DFT results

Within HSE06, C21H21OP [R3] is found to have a theoretical smallest direct band-gap energy Eg,dir of 5.04 eV and a theoretical band-gap energy (incl. SOC) of 5.02 eV.
Within HSE06, tetragonal Mg2ZrS4 [P4_122] is found to have a theoretical smallest direct band-gap energy Eg,dir of 2.40 eV and a theoretical band-gap energy (incl. SOC) of 2.37 eV.
Y2GeO5 [C2/c] was studied in GW (G0W0 from r²SCAN), where its theoretical smallest direct band-gap energy Eg,dir equals 6.60 eV, its quasiparticle weight at the valence band maximum equals 0.78, its quasiparticle renormalization factor Z at the CBM equals 0.85, its theoretical band-gap energy (incl. SOC) equals 6.60 eV and its theoretical spin-orbit-corrected direct band-gap energy equals 6.60 eV.
monoclinic Rb2Sc2USe6 [C2/m] was studied in HSE06, where its theoretical smallest direct band-gap energy Eg,dir equals 2.42 eV.
Within HSE06, CsCdAlF6 [Imma] is found to have a theoretical smallest direct band-gap energy Eg,dir of 6.82 eV and a theoretical band-gap energy (incl. SOC) of 6.82 eV.
monoclinic K2LaP2S7 [P2_1/c] was studied in HSE06, where its theoretical smallest direct band-gap energy Eg,dir equals 3.38 eV and its theoretical band-gap energy (incl. SOC) equals 3.38 eV.
Ba5(PO4)3F [P63/m] was studied in r2SCAN, where its theoretical smallest direct band-gap energy Eg,dir equals 5.90 eV.
Within HSE06, C7H10N6O8S [P-1] is found to have a theoretical smallest direct band-gap energy Eg,dir of 2.64 eV and a theoretical band-gap energy (incl. SOC) of 2.62 eV.
Within HSE06, orthorhombic CH3KN2O [Pbca] is found to have a theoretical smallest direct band-gap energy Eg,dir of 6.06 eV and a theoretical band-gap energy (incl. SOC) of 6.06 eV.
rhombohedral yttrium fluoroselenide (YSeF) [R-3m] was studied in r2SCAN, where its theoretical smallest direct band-gap energy Eg,dir equals 2.92 eV.
tetragonal SrAg2Se2 [I4/mmm] was studied in HSE06, where its theoretical smallest direct band-gap energy Eg,dir equals 1.46 eV and its theoretical band-gap energy (incl. SOC) equals 1.25 eV.
Ag10Si4O13 [P-1] was studied in HSE06, where its theoretical smallest direct band-gap energy Eg,dir equals 1.69 eV and its theoretical band-gap energy (incl. SOC) equals 1.62 eV.
Within HSE06, tetragonal MnAs2O4 [P4_2/mbc] is found to have a theoretical smallest direct band-gap energy Eg,dir of 3.32 eV.
trigonal Rb3Hg2NiF9 [P-3m1] was studied in HSE06, where its theoretical smallest direct band-gap energy Eg,dir equals 3.38 eV and its theoretical band-gap energy (incl. SOC) equals 2.92 eV.
Within HSE06, monoclinic AcFeHfO5 [C2/c] is found to have a theoretical smallest direct band-gap energy Eg,dir of 4.43 eV and a theoretical band-gap energy (incl. SOC) of 4.41 eV.
triclinic MgMnV(PO4)2F2 [P1] was studied in HSE06, where its theoretical smallest direct band-gap energy Eg,dir equals 2.18 eV.
monoclinic AcBeNpN3 [P2_1/m] was studied in HSE06, where its theoretical smallest direct band-gap energy Eg,dir equals 0.85 eV.
Within HSE06, monoclinic Na3Nd2TbS6 [C2/m] (remark: 4f levels left out) is found to have a theoretical smallest direct band-gap energy Eg,dir of 3.40 eV.
cubic RbAg3TiSe4 [P-43m] was studied in HSE06, where its theoretical smallest direct band-gap energy Eg,dir equals 2.77 eV and its theoretical band-gap energy (incl. SOC) equals 2.12 eV.
monoclinic MnZrSe3 [P2_1/m] was studied in HSE06, where its theoretical smallest direct band-gap energy Eg,dir equals 0.93 eV.
rhombohedral NdMn3V4O12 [R-3] was studied in HSE06 (remark: 4f levels left out), where its theoretical smallest direct band-gap energy Eg,dir equals 1.60 eV.
Within HSE06, triclinic C21H14O2Se [P1] is found to have a theoretical smallest direct band-gap energy Eg,dir of 3.13 eV and a theoretical band-gap energy (incl. SOC) of 3.10 eV.
Within HSE06, Tl5CmS4 [C2/m] is found to have a theoretical smallest direct band-gap energy Eg,dir of 1.02 eV and a theoretical band-gap energy (incl. SOC) of 0.81 eV.
rhombohedral manganese dibromide (MnBr2) [R-3m] was studied in HSE06, where its theoretical smallest direct band-gap energy Eg,dir equals 4.29 eV. Experiment gives MnBr2 (P-3m1) a band gap of 5.1 eV (film, 2 layers, 1.7 K, scanning tunnelling spectroscopy).
tetragonal GdBi2O4F [P4/mmm] was studied in r2SCAN, where its theoretical smallest direct band-gap energy Eg,dir equals 1.49 eV and its theoretical band-gap energy (incl. SOC) equals 1.38 eV.
trigonal AgGa(SeO4)2 [P-3] was studied in HSE06, where its theoretical smallest direct band-gap energy Eg,dir equals 4.19 eV, its theoretical band-gap energy (incl. SOC) equals 4.04 eV and its theoretical spin-orbit-corrected direct band-gap energy equals 4.04 eV.
trigonal RbKZrF6 [P-31c] was studied in HSE06, where its theoretical smallest direct band-gap energy Eg,dir equals 9.05 eV and its theoretical band-gap energy (incl. SOC) equals 9.04 eV.
triclinic MgV5O12 [P1] was studied in HSE06, where its theoretical smallest direct band-gap energy Eg,dir equals 1.77 eV.
Within HSE06, rhombohedral Na3MnIn3O8 [R-3m] is found to have a theoretical smallest direct band-gap energy Eg,dir of 3.82 eV.
tetragonal Ba2CaCr2O6 [I4/mmm] was studied in HSE06, where its theoretical smallest direct band-gap energy Eg,dir equals 2.12 eV.
BiCrNbO6 [Cmm2] was studied in HSE06, where its theoretical smallest direct band-gap energy Eg,dir equals 1.40 eV and its theoretical band-gap energy (incl. SOC) equals 0.96 eV.
Within HSE06, Cs4Mn3F10 [I4/mmm] is found to have a theoretical smallest direct band-gap energy Eg,dir of 5.71 eV.